DFT results

With DFT (PBEsol), we obtain for monoclinic Mo₂SbS₂ (P2₁/m) an atomic volume of 18.4 Å3/atom. Measurements on it find a volume of 18.68 Å³/atom (diffraction).

With HSE06@PBE, we obtain for the (100) surface plane of monoclinic ordered GaP₀.₅As₀.₅ (C2/m) (13.1 Å thin film) a CBM depth below vacuum of 4.11 eV.

Calculations on a 2D slab of CdI2-type platinum(IV) selenide (2 layers thick) with DFT-LDA yield a computed minimum direct band gap of 0.726 eV.

With PET-MAD-S 1.6 (machine-learned potential), we obtain for trigonal AuCuSnBi (P3m1) a lowest optical phonon frequency at Γ (imaginary shown as negative) of 69.77 1/cm.

Calculations on hexagonal boron nitride (P6̄m2) with HSE06@PBE yield a computed energy gap of 5.69 eV. Experimentally, BN (P-6m2) has an optical gap of 6.04 eV (deep-UV cryogenic micro-photoluminescence of the exciton).

Calculations on the (110) surface plane of orthorhombic AuCu₂Al (Pmmm) (8.8 Å thin film) with DFT (PBEsol) yield a workfunction of 4.87 eV.

Calculations on orthorhombic AgGaSeS (I2₁2₁2₁) with HSE06 hybrid DFT yield a computed energy gap of 1.74 eV. Experimentally, AgGaSeS (alloy, I-42d) has a band gap of 2.33 eV (nanostructure, UV-vis absorption edge extrapolation).

With r2SCAN meta-GGA, we obtain for the point defect Hᵢ⁰ in orthorhombic osmium diboride (Pmmn) (24-atom simulation cell, B-rich chemical potentials) an E_form of 1.90 eV.